Calculated properties

At the HSE06 hybrid DFT level, TiCu3 in Pmmn shows a calculated band gap of 0.0 eV.
According to PET-OMAD-S (machine-learned potential), strontium gold phosphide (Sr2AuP) in No. 160 has a volume of 30 Å³/atom.
At the r2SCAN+SOC level, V2Ta2CN in No. 44 shows a density of states within about 0.2 eV of the Fermi level of 0.780 states/eV per atom.
At the GGA-PBEsol level, Ba3W2O9 in R-3m shows a volume of 14 Å³/atom. Experimentally, Ba3W2O9 (R-3c) has a volume of 14.80 Å³/atom (diffraction).
According to PET-MAD-S 1.6 (machine-learned potential), vanadium aluminum carbide (V3AlC2) in No. 194 (remark: without LO-TO splitting) has a highest zone-center phonon frequency of 684 cm-1.
According to GGA-PBEsol, Sr2ScTaO6 in I4/m (remark: without LO-TO splitting) has a highest zone-center phonon frequency of 828 cm-1.
At the SevenNet-0 (machine-learned potential) level, Bi4Se3O4 in No. 38 (ε_biax = -3.6% in the (010) plane) shows a volume of 19 Å³/atom.
At the r2SCAN meta-GGA level, cobalt aluminum germanide (Co3Al2Ge2) in No. 71 shows a longest distance from Al to its first shell of neighbours of 2.989 Å.
At the HSE06 hybrid DFT level, indium gallium nitride (In4GaN5) in No. 12 shows a density of 8.374 g/cm³, a mean distance to the nearest neighbour of 2.232 Å, a lattice constant a of 10.70 Å, a lattice constant b of 3.222 Å, a lattice constant c of 7.913 Å and a β of the conventional cell of 119.5 °.
At the PET-OMat-S (machine-learned potential) level, YSc5Al4 in P4/mmm shows a formation energy of -0.4 eV/atom.
At the DFT-LDA level, Hg4TeS3 in No. 215 (remark: doubtful: it includes the strain energy of another functional's geometry) shows an energy of mixing from HgTe and HgS in the F-43m structure of 23.76 meV/atom.
According to CHGNet 0.3.0 (machine-learned potential), tin silicide (SnSi3) in No. 44 has a volume of 24 Å³/atom.
At the MACE-MPA-0 (machine-learned potential) level, Ni8N in Fm-3m shows a bulk modulus of 222 GPa.
At the GGA-PBEsol level, strontium manganese lead telluride (Sr2MnPbTe4) in No. 10 shows a mean electron effective mass of 0.59 m_e.
According to HISS, yttrium germanide (YGe3) in No. 63 (ε_biax = +2.4% in the (010) plane) has a volume of 21 Å³/atom.
At the r2SCAN+SOC level, NaScCdH6 in P-6 shows a mean electron effective mass of 0.53 m_e.
According to HSE06 hybrid DFT, magnesium cadmium oxide (Mg4CdO5) in No. 12 (same cell size and shape as Mg4ZnO5) has a calculated band gap of 4.9 eV.
According to rSCAN, KNbO3 in P4mm (-3% uniaxial strain along [001]) has a volume of 13 Å³/atom. When unstrained KNbO3 (P4mm) is measured, the volume is 12.98 Å³/atom (diffraction).
According to PET-OMAD-S (machine-learned potential), lanthanum gallium aluminum nitride (LaGa6AlN8) in No. 111 has an elastic constant C44 of 58.46 GPa, a Poisson's ratio (Hill average) of 0.344, a longitudinal speed of sound in a polycrystal of 6.282 km/s, a transverse speed of sound in a polycrystal of 3.065 km/s and an elastic Debye temperature of 444.2 K.
According to GGA-PBEsol, MgAl2Ge2 in P-3m1 (remark: without LO-TO splitting) has a highest zone-center phonon frequency of 310 cm-1.
According to SevenNet-0 (machine-learned potential), Cr4Te5Se3 in No. 146 has a shear modulus (Hill average) of 32.59 GPa, a Young's modulus (Hill average) of 78.99 GPa, a highest zone-centre vibration of the computed cell of 199.2 cm⁻¹, an energy of mixing from CrSe2 and CrTe2 in the Pa-3 structure of 10.89 meV/atom, a Poisson's ratio (Hill average) of 0.212 and a longitudinal speed of sound in a polycrystal of 3.635 km/s.
According to HSE06 hybrid DFT, cobalt manganese boride (CoMn3B2) in No. 42 (remark: doubtful) has a volume of 10 Å³/atom.
According to GGA-PBEsol, alpha-Al4SiC4 (biaxially strained by +1.5% in the (0001) plane, cell otherwise fixed) has an energy relative to the unstrained cell of 7.327 meV/atom and a mean in-plane stress, positive in tension of 6.738 GPa.
At the r2SCAN meta-GGA level, SnC in P42/mnm shows a calculated band gap of 1.2 eV.